SnGeBi4Te8 in C2/m, monoclinic, two-dimensional structure, 1 layer; rev-vdW-DF2; mean NN distance: 3.058 Å; geometric thickness (center to center of the outermost atoms): 11.23 Å; lattice parameter a: 4.376 Å; b-axis length: 7.594 Å
CsKSnCl6 in F-43m; PBE+D3; effective mass of electrons: 0.51 m_e
TiZrBa2O6 in Fm-3m, cubic; DFT-PBEsol; average volume per atom: 13.6 Å³ per atom
Sb4Se3SI4 in Pm, monoclinic; PBE+D3(BJ); effective mass of electrons: 0.32 m_e
Ba2Sn in Pnma, (010) surface, 11.1 Å film; PBE+D3(BJ); electron affinity χ: 2.23 eV
Mg6SiSn2 in Immm; PBEsol+D3; average volume per atom: 23.8 Å³ per atom
half-Heusler PtMnSb, (110) surface plane, 8.8 Å film; BLYP; vacuum work function: 4.21 eV
indium(III) arsenide, (110)-oriented slab, about 11 Å thick, with P for the outermost As; DFT-PBE; ionisation energy: 5.02 eV
indium monosulfide, P on the S site in a sheet, 25% P; optB86b-vdW (remark: doubtful); vacuum work function: 5.70 eV
AlGa5As6 in R3, rhombohedral, S on the As site (site 3 of 4), 1 in 12; DFT-PBE; substitution energy E_sub: 0.27 eV
PbSi2Ge3 in F222, orthorhombic; PET-OMAD-S (machine-learned potential); average volume per atom: 24.3 Å³ per atom
cubic boron antimonide, Ga on the B site, 1 in 27; HSE06@PBE; calculated largest spacing between adjacent energy levels near the Fermi level: 1.146 eV; calculated E_LUMO − E_HOMO: 1.146 eV
double perovskite NbScBa2O6, Sr on the Sc site, 1 in 4; DFT-PBEsol; lattice parameter a: 8.298 Å; mean dopant-site bond length (CN = 6): 2.312 Å; relative variation of the volume per atom: 4.093 %
TiGeSi in Fdd2, (100) surface, 4.9 Å film; DFT-PBEsol; density of states N(E) averaged over approximately EF ± 0.4 eV: 0.536 states/eV per atom
GaAlI6O18 in P3, trigonal; SevenNet-l3i5 (machine-learned potential); bulk modulus B0: 27 GPa
TaGaC2 in R3m, rhombohedral, neutral antisite Ga on the Ta sublattice, 28-atom cell, from the pure elements; SevenNet-0 (machine-learned potential); defect formation energy: 2.04 eV
InAg in Pm, monoclinic; DFT-r2SCAN; density of states N(E) averaged over approximately EF ± 0.4 eV: 0.297 states/eV per atom
Sn2S3Se in Cm, sheet, 1 layer; PBEsol+D3(BJ) (remark: doubtful); ionisation energy: 6.25 eV
CoFeB2 in Pmn21, orthorhombic, (100) surface plane, 9.0 Å film; WC; vacuum work function: 4.94 eV
GaInSSe in P-6m2, hexagonal; PBE+D3(BJ); lattice parameter a: 3.809 Å; length of lattice vector c: 16.12 Å
hexagonal diamond tin in P63/mmc, hexagonal, (0001) surface plane, 7.6 Å film, hydrogen-capped; rSCAN (remark: doubtful: it includes the strain energy of another functional's geometry); surface energy referenced to the bulk and molecular H2: 0.365 J/m2
HfO2 in Pca21, (100) surface, 10.4 Å film; DFT-r2SCAN (remark: doubtful: a label or description may not fit the structure that was computed); electron affinity χ: 2.86 eV; vs lab value: HfO2 (phase not stated): electron affinity 2.7 eV
AlIn6 in C2/m, monoclinic, neutral Al-site vacancy, 35-atom cell, Al-rich; DFT-PBE; defect formation energy: -0.19 eV
zinc-blende aluminum arsenide, (110) surface plane, 10.1 Å film; HSE06+D3(BJ); calculated VBM–CBM gap: 1.46 eV; vs lab value: bulk AlAs (zinc blende, F-43m): band gap 2.1 eV (photoresponse of surface barrier contact)
ordered Ga0.5Al0.5N in P3m1, trigonal, (11-20) surface plane, 9.4 Å film; DFT (LDA) (remark: doubtful: it includes the strain energy of another functional's geometry); γ_surf: 2.26 J/m2
TiMn2B6 in R-3m, neutral H interstitial, 36-atom cell, from the pure elements; DFT-r2SCAN (remark: doubtful: it includes the strain energy of another functional's geometry); defect formation energy: 1.94 eV
TiHfGe2Si2 in F222, orthorhombic; DFT-PBEsol; average volume per atom: 15.7 Å³ per atom
Co6Pd in C2/m; MACE-MPA-0 (machine-learned potential); Voigt–Reuss–Hill shear modulus: 94.83 GPa; Hill-averaged Young's modulus: 244.0 GPa; Hill-averaged Poisson ratio: 0.286; aggregate compressional wave velocity VP: 5.821 km s⁻¹; vt (polycrystal): 3.184 km s⁻¹; elastic-constant Debye temperature TD: 466.1 K
sodium selenide in I4/mmm, tetragonal; DFT-PBEsol; bulk modulus B0: 25 GPa
WTiSi4 in Amm2, orthorhombic; DFT-PBEsol; average volume per atom: 13.8 Å³ per atom
ordered Ge0.5Sn0.5O2 in Cmmm, orthorhombic, (010) surface plane, 10.0 Å film; TPSS (remark: doubtful: it includes the strain energy of another functional's geometry); γ_surf: 1.12 J/m2
Pb3SeTe2 in P-3m1, trigonal, (10-10) surface plane, 15.5 Å film; DFT-PBEsol; ionisation energy: 4.57 eV